First-principles data

Within PBEsol, HfSeH₂ [R3m, No. 160] is found to have an atomic volume of 11.6 Å³/atom.

V2Pt3 [Immm] was studied in LDA, where its DOS within ~0.2 eV of E_F equals 0.842 states/eV per atom.

CS2 [P42/mnm] (at 3 GPa) was studied in LDA, where its lowest ω_opt(Γ) (< 0 if imaginary) equals 86.67 cm^-1.

Within PBEsol, Pt3Au2Ga2 [R-3m] is found to have a compression modulus of 171 GPa.

In the lab, GeSe2 (P21/c) at ambient pressure shows a band gap of 2.74 eV (at an unstated temperature). GeSe₂ [I4̄2d, No. 122] (at 6 GPa) was studied in PBEsol, where its computed minimum direct energy gap equals 0.723 eV.

Experimentally, Pt3Sn (Pm-3m) has a volume of 16.00 Å³/atom (diffraction). Within r2SCAN, L12 Pt₃Sn is found to have an atomic volume of 16.3 Å³/atom.

CaY₂Au₂AgIn₃ [Cm, No. 8] was studied in BEEF-vdW, where its DOS within ~0.4 eV of E_F equals 0.479 states/eV per atom.

Within HSE12s, Ta₄RhAl [I422, No. 97] is found to have an atomic volume of 16.9 Å³/atom.

Fe3InCd2 [P4/mmm] was studied in PBEsol (remark: without LO-TO splitting), where its highest phonon wavenumber at q = 0 (without LO–TO splitting) equals 229 cm^-1.

AuP3O8 [C2/m] was studied in PBEsol, where its m_e* equals 0.61 m_0.

Hf₂Se [P6₃/mmc, No. 194] was studied in HSE06, where its compression modulus equals 126 GPa.

Within PET-OMat-S (machine-learned potential), LuCoPb [P6₃/mmc, No. 194] is found to have an atomic volume of 20.3 Å³/atom.